Compound	Symmetry	Case	Functional	Remark	Result	lab value
Cs2HfBr5I	I4mm	+2% biaxial strain in the (110) plane	HSE06	-	computed band-gap energy 3.87 eV	-
ScMg3Te4	No. 65	-	OFR2	doubtful: it includes the strain energy of another functional's geometry	enthalpy of formation -0.94 eV atom⁻¹	-
Pd2Co3Ge3	No. 156	-	PBEsol	-	V/N 13.2 Å³/atom	-
C4H11NO2	No. 14	P = 1.5 GPa	LDA	-	hole effective mass (harmonic mean over directions) 1.401 m_0	-
CsYS2	R-3m	-	AK13	-	hole effective mass (harmonic mean over directions) 1.036 m_0	-
Al2CuNiRu2	No. 99	uniaxial strain ∥ [100]: +1%, transverse dimensions constant	r2SCAN	-	mean density of states in a window of roughly ±0.4 eV centred on EF 0.826 states/eV per atom; energy relative to the unstrained structure 0.980 meV atom⁻¹; uniaxial stress (tension positive) 2.682 GPa	-
C10H15N3O8	No. 1	-	DD-RSH-CAM	-	computed band-gap energy 8.15 eV	-
Au4LuYO8	No. 82	-	optPBE-vdW	-	mean density of states in a window of roughly ±0.4 eV centred on EF 0.546 states/eV per atom	-
W3BC3	No. 44	cell parameters taken from V3BC3	PBEsol	-	mean density of states in a window of roughly ±0.2 eV centred on EF 0.412 states/eV per atom	-
NiAs-type CrS	P63/mmc	on the lattice of TiS	SevenNet-0 (machine-learned potential)	-	bulk modulus K 7 GPa	-
MnPdCoFe3	No. 156	P = 5 GPa	r2SCAN	-	net magnetic moment μ 2.37 μB/atom	-
Ga5NiLu	No. 123	-	SevenNet-0 (machine-learned potential)	-	G_Hill 21.34 GPa; E_Hill 58.28 GPa; elastic modulus C11 105.7 GPa; elastic modulus C12 51.03 GPa; elastic modulus C13 57.58 GPa; elastic modulus C33 106.9 GPa	-
Sr3SiH2	Cmcm	-	HSE06	-	computed band-gap energy 0.81 eV	-
C6H3F3	No. 15	P = 3 GPa	r²SCAN+D3(BJ)	-	V/N 9.1 Å³/atom	C6H3F3 (C2/c) at ambient pressure: volume 11.65 Å³/atom (233 K, diffraction)
AlZnZr2	No. 47	-	GAM	-	aggregate shear-wave velocity VS 3.017 km/s; ΘD (elastic) 375.3 K	-
SrAuP	P63/mmc	-	WC	-	bulk modulus K 72 GPa	-